Simulation summary

r²SCAN run on CHf2MoN2 (space group Imm2, orthorhombic) finished: density of states within about 0.2 eV of the Fermi level = 0.363 states/eV per atom
GGA-PBEsol run on Cu-Zr compound CuZr2 (space group C2/m, monoclinic), -3.6% biaxial strain in the (010) plane finished: density of states within about 0.2 eV of the Fermi level = 1.063 states/eV per atom, energy relative to the unstrained cell = 25.38 meV/atom, mean in-plane stress, positive in tension = -5.640 GPa
GGA-PBE run on Zr3O (zirconium oxide) (space group P6322, hexagonal), +0.5% biaxial strain in the (10-10) plane (remark: doubtful: the average over energy may be far from the value at the Fermi level itself, and can even change the other way) finished: density of states within about 0.2 eV of the Fermi level = 0.704 states/eV per atom
r²SCAN run on DyPt2Si2 (dysprosium platinum silicide) (space group P4/nmm, tetragonal) finished: density of states within about 0.2 eV of the Fermi level = 1.509 states/eV per atom, spin polarisation near the Fermi level = -74.49 %, largest spin moment on one atom = 4.673 μB
GGA-PBEsol run on Cr-V-Bi compound CrVBi2 (space group P-3m1, trigonal) finished: density of states within about 0.2 eV of the Fermi level = 0.918 states/eV per atom, mean Fermi velocity = 2.444 10⁵ m/s, spin polarisation near the Fermi level = 56.66 %, largest spin moment on one atom = 2.781 μB
PBE+rVV10L run on hcp platinum finished: density of states within about 0.2 eV of the Fermi level = 1.951 states/eV per atom, mean Fermi velocity = 3.638 10⁵ m/s
SCAN run on In2PSb (space group P3m1, trigonal) finished: density of states within about 0.2 eV of the Fermi level = 0.032 states/eV per atom
GGA-PBEsol run on Ti4CP (space group I-4m2) finished: density of states within about 0.2 eV of the Fermi level = 0.802 states/eV per atom
GGA-PBEsol run on Ti5WC3 (titanium tungsten carbide) (space group Cm, monoclinic), +1.12% shear strain between [010] and [100] finished: density of states within about 0.2 eV of the Fermi level = 0.611 states/eV per atom, energy relative to the unstrained cell = 0.629 meV/atom, shear stress = 1.397 GPa
AM05 run on CuGeMg2O4 (space group R3m, rhombohedral) finished: density of states within about 0.2 eV of the Fermi level = 0.426 states/eV per atom
DFT-LDA run on ZrVC2 (space group R-3m), -3.6% uniaxial strain along [11-20], other dimensions held finished: density of states within about 0.2 eV of the Fermi level = 0.399 states/eV per atom, mean Fermi velocity = 4.318 10⁵ m/s, energy relative to the unstrained cell = 24.12 meV/atom, uniaxial stress, positive in tension = -21.24 GPa
r²SCAN run on α-tin finished: density of states within about 0.2 eV of the Fermi level = 0.029 states/eV per atom, shear modulus (Hill average) = 25.16 GPa, Young's modulus (Hill average) = 63.29 GPa, elastic constant C11 = 67.35 GPa, elastic constant C12 = 31.59 GPa, elastic constant C44 = 31.64 GPa [observed: C11 69 GPa (cubic, single crystal), C12 29.3 GPa (gray tin, 300 K), C44 32 GPa (inelastic neutron scattering data); Sn (I41/amd): Young's modulus 54.3 GPa (polycrystal, 291 K, cast, static or longitudinal vibrations); Sn (tetragonal, I41/amd): shear modulus 18.4 GPa]
GGA-PBE run on CN2NbW2 (space group P-6m2, hexagonal), -2.4% biaxial strain in the (0001) plane finished: density of states within about 0.2 eV of the Fermi level = 0.281 states/eV per atom
DFT-LDA run on B31 nickel monosilicide, +2.25% shear strain between [010] and [100] finished: density of states within about 0.2 eV of the Fermi level = 0.255 states/eV per atom, energy relative to the unstrained cell = 2.698 meV/atom, shear stress = 3.314 GPa
r²SCAN run on CoNi3Ge2Si2 (space group Pm) finished: density of states within about 0.2 eV of the Fermi level = 0.269 states/eV per atom
GGA-PBEsol run on Re2Pt2SnSb (rhenium platinum tin antimonide) (space group R3m, rhombohedral), on the lattice of Mn2Pt2SnSb finished: density of states within about 0.2 eV of the Fermi level = 1.211 states/eV per atom, spin polarisation near the Fermi level = 17.30 %, largest spin moment on one atom = 1.180 μB